Simulation summary

When tantalum arsenide (TaAs) (I4₁md, No. 109) is calculated with r2SCAN+rVV10, the volume is 17.3 Å³ per atom.

We ran SevenNet-0 (machine-learned potential) on cobalt nickel silicide (CoNi₃Si₂) (Pmc2₁, No. 26) and found that its lowest optical phonon at the zone centre (negative if imaginary) is 85.16 cm⁻¹.

Measurements on Zr3GeO8 (I-42m) find a volume of 10.91 Å³/atom (diffraction). We ran LDA on Zr3GeO8 (Pmm2) and found that its volume is 10.7 Å³ per atom.

We ran rev-vdW-DF2 on hafnium molybdenum sulfide (HfMoS₄) (C2/m, No. 12) and found that its volume is 19.4 Å³ per atom.

We ran PET-MAD-S 1.6 (machine-learned potential) on Cd₄SSe₂Te (P3m1, No. 156) (P3m1 atomic arrangement with 30% mixed pairs) and found that its volume is 29.4 Å³ per atom.

We ran PBEsol on scandium aluminum nitride (Sc₅AlN₆) (C2/m, No. 12) and found that its mean distance from the Al site to its 6 nearest neighbours is 2.150 Å.

We ran PBE on magnesium zinc indium oxide (MgZnIn₄O₈) (F-43m, No. 216) and found that its mean electron mass is 0.20 electron masses.

We ran LDA on hafnium platinum sulfide (HfPtS₄) (P2/m, No. 10) (-4.5% [001] uniaxial strain) and found that its volume is 18.6 Å³ per atom.

We ran SCAN on In₂Ga₂SSe₃ (P3m1, No. 156) (+2% biaxial strain parallel to (0001), zero out-of-plane strain) and found that its hole mass (harmonic mean over directions) is 0.417 m_e.

When Ni3Sb (δ, Pmmn) is measured, the formation enthalpy is -75.3 kJ/mol. When β-Ni₃Sb is calculated with MACE-MPA-0 (machine-learned potential), the energy of formation is -0.11 eV per atom.

We ran PBEsol on hafnium zirconium titanium oxide (HfZrTi₂O₈) (C2/m, No. 12) and found that its lattice constant a is 9.414 Å, its lattice constant b is 6.194 Å, its lattice constant c is 4.707 Å, its density is 5.971 g/cm³, its mean distance to the nearest neighbour is 1.984 Å and its β of the conventional cell is 90.50 °.

Measurements on ZrO2 (tetragonal, P42/nmc) find a smallest direct gap of 5.87 eV (film, nanostructure, 5 nm layers in Al2O3 nanolaminate, Al2O3 absorption subtracted, optical transmission and reflection). When zirconium oxide (ZrO₂) (P4₂/nmc, No. 137) (-2% [110] uniaxial strain) is calculated with GW (G0W0@PBE), the theoretical smallest direct gap is 5.564 eV.